Computed values

At the r²SCAN+rVV10 level, zirconium titanium molybdenum selenide (Zr2TiMo4Se14) [P312] shows a volume of 23 Å³ per atom. At the DFT (r2SCAN) level, Ba3RhNb4O15 [P4/mbm] shows a volume of 14 Å³ per atom. According to DFT (r2SCAN), BaZrWN4 [C2/m] has a volume of 17 Å³ per atom. According to r²SCAN+rVV10, chromium ruthenium telluride (CrRuTe3) [P21/m] has a volume of 23 Å³ per atom. At the DFT (r2SCAN) level, ZrNbMoN5 [P21/c] shows a volume of 13 Å³ per atom. According to r²SCAN+rVV10, VMnSe3F [P1] has a volume of 20 Å³ per atom. According to r²SCAN+rVV10, TiV2S7 [P21/m] has a volume of 19 Å³ per atom. According to DFT (r2SCAN), InTa2N2 [P-3m1] has a volume of 13 Å³ per atom. According to r²SCAN+U, vanadium molybdenum oxide (V2MoO5) [C2/c] has a volume of 11 Å³ per atom. According to DFT (r2SCAN), hafnium boride (Hf2B) [Cmcm] has a volume of 16 Å³ per atom. According to r²SCAN+rVV10, intermetallic Li2TlBi [R-3m] has a volume of 23 Å³ per atom. At the DFT (r2SCAN) level, Gd3Nb4O3 [I4/mmm] shows a volume of 17 Å³ per atom. According to r²SCAN+rVV10, CuSc2O6Te [P-1] has a volume of 13 Å³ per atom. According to DFT (r2SCAN), Mg3FeInN4 [P-42m] has a volume of 14 Å³ per atom. According to DFT (PBEsol), boron nitride [F-43m] has a volume of 6 Å³ per atom. Experiment gives BN (F-43m) a volume of 5.91 Å³/atom (diffraction). At the DFT (r2SCAN) level, MnCuLa2PO2Te [P4/nmm] shows a volume of 19 Å³ per atom. According to DFT (r2SCAN), cobalt nickel silicide (CoNi5Si3) [Pnma] has a volume of 11 Å³ per atom. According to DFT (r2SCAN), InGe3N5 [Pca21] has a volume of 13 Å³ per atom. According to DFT (r2SCAN), CuCrO5As [C2/c] has a volume of 11 Å³ per atom. At the r²SCAN+rVV10 level, TaAgSb2S6 [Pmc21] shows a volume of 23 Å³ per atom. At the DFT (r2SCAN) level, magnesium oxide (Mg2O) [R-3m] shows a volume of 13 Å³ per atom. According to r²SCAN+U, Ti2Ge2O5 [P-4m2] has a volume of 13 Å³ per atom. According to DFT (r2SCAN), intermetallic Co4NiIr5 [P2/m] has a volume of 13 Å³ per atom. At the r²SCAN+rVV10 level, half-Heusler NiVSb shows a volume of 17 Å³ per atom.